DFT results

Within SCAN+rVV10, AgSrP (P6₃/mmc) is found to have a calculated smallest direct gap of 0.541 eV.
In experiments on unstrained BeO (wurtzite, P63mc), the band gap is 10.6 eV. Within HSE, BeO (I4/m) (+4.5% biaxial strain in the (001) plane) is found to have a calculated smallest direct gap of 7.679 eV.
Within HISS, Al₂B₂N₂SbAs (Cm) (remark: doubtful) is found to have a calculated smallest direct gap of 0.462 eV.
Within HSE, Zn₄PbS₄Te (R3m) (lattice fixed to that of CdZn₄S₄Te) is found to have a calculated smallest direct gap of 1.407 eV.